DFT results

Task: estimate the SevenNet-0 (machine-learned potential) result for Cd3SSeTe in P3m1.
Answer: C44 10.30 GPa and Poisson's ratio (Hill) 0.371

Task: estimate the MACE-MPA-0 (machine-learned potential) result for Al₂AsSb in P3m1.
Answer: C44 25.84 GPa

Task: estimate the PET-OMAD-S (machine-learned potential) result for VNbTa₄N₆ in P6̄.
Answer: C44 192.8 GPa, maximum zone-centre vibrational frequency of the computational cell 716.1 1/cm, energy of mixing ΔE_mix (reference states: Ta₂VN₃ and Ta₂NbN₃, both in space group P6̄) 2.105 meV/atom, Poisson's ratio (Hill) 0.252, longitudinal sound velocity v_l (polycrystalline) 6.538 km s⁻¹ and polycrystalline transverse sound velocity 3.763 km s⁻¹

Task: estimate the SevenNet-l3i5 (machine-learned potential) result for Co₇Rh₃ in P3m1.
Answer: C44 59.12 GPa and Poisson's ratio (Hill) 0.339

Task: estimate the PET-OMat-S (machine-learned potential) result for Bi₈PdPt₃ in R3̄.
Answer: C44 19.36 GPa, Poisson's ratio (Hill) 0.386, longitudinal sound velocity v_l (polycrystalline) 2.708 km s⁻¹, polycrystalline transverse sound velocity 1.168 km s⁻¹ and Debye temperature (elastic) 131.6 K

Task: estimate the EAM (force field) result for Ni₅Pt₂ in R3̄m.
Answer: C44 57.88 GPa and Poisson's ratio (Hill) 0.347

Task: estimate the PBE+D3(BJ) result for ZrHfBa₂O₆ in P4/mmm.
Answer: C44 88.10 GPa

Task: estimate the GGA-PBEsol result for Ga₃In₂PAs₄ in R3m.
Answer: C44 31.49 GPa, Poisson's ratio (Hill) 0.269, Vickers hardness H_V from an empirical formula 5.340 GPa, longitudinal sound velocity v_l (polycrystalline) 4.612 km s⁻¹, polycrystalline transverse sound velocity 2.595 km s⁻¹ and Debye temperature (elastic) 296.6 K

Task: estimate the GGA-PBEsol result for hexagonal perovskite NiRbCl₃ (remark: not the ground state).
Answer: C44 1.97 GPa, max. atomic spin moment m_s 1.411 Bohr magnetons and Poisson's ratio (Hill) 0.348
Experiment gives it an ordered moment of 1.3 μB (for Ni, neutron diffraction).

Q: What does SevenNet-l3i5 (machine-learned potential) give for SnPb₄Se₅ in I4/mmm?
A: The C44 is 12.70 GPa, the Poisson's ratio (Hill) is 0.298, the longitudinal sound velocity v_l (polycrystalline) is 3.143 km s⁻¹, the polycrystalline transverse sound velocity is 1.687 km s⁻¹ and the Debye temperature (elastic) is 181.2 K.

Task: estimate the EAM (force field) result for CoCuAl in P3m1 (remark: doubtful: it relaxed to a cell whose proportions differ from the given one's by over 8%).
Answer: C44 25.58 GPa, Poisson's ratio (Hill) 0.338, longitudinal sound velocity v_l (polycrystalline) 4.415 km s⁻¹, polycrystalline transverse sound velocity 2.186 km s⁻¹ and Debye temperature (elastic) 309.8 K

Q: What does MACE-MPA-0+D3(BJ) (machine-learned potential) give for Sb2SSeTe in R3m?
A: The C44 is 26.49 GPa and the Poisson's ratio (Hill) is 0.315.

Q: What does MACE-MPA-0 (machine-learned potential) give for Hf₂CO in R3̄m?
A: The C44 is 93.08 GPa.

Q: What does GGA-PBEsol give for Al₂In₃NAs₄ in R3m (remark: doubtful)?
A: The C44 is 25.61 GPa, the Poisson's ratio (Hill) is 0.304, the Vickers hardness H_V from an empirical formula is 4.683 GPa, the longitudinal sound velocity v_l (polycrystalline) is 4.665 km s⁻¹, the polycrystalline transverse sound velocity is 2.474 km s⁻¹ and the Debye temperature (elastic) is 288.1 K.

Task: estimate the PET-OMAD-S (machine-learned potential) result for Ca4In4Sb3As in R3m.
Answer: C44 35.62 GPa, maximum zone-centre vibrational frequency of the computational cell 196.7 1/cm, energy of mixing ΔE_mix (reference states: CaInSb and CaInAs, both in space group R3m) 7.704 meV/atom, Poisson's ratio (Hill) 0.204, longitudinal sound velocity v_l (polycrystalline) 3.934 km s⁻¹ and polycrystalline transverse sound velocity 2.399 km s⁻¹

Q: What does rigid-ion Morse (force field) give for SnTiCa₂O₆ in P4/mmm?
A: The C44 is 97.09 GPa and the maximum zone-centre vibrational frequency of the computational cell is 861.1 1/cm.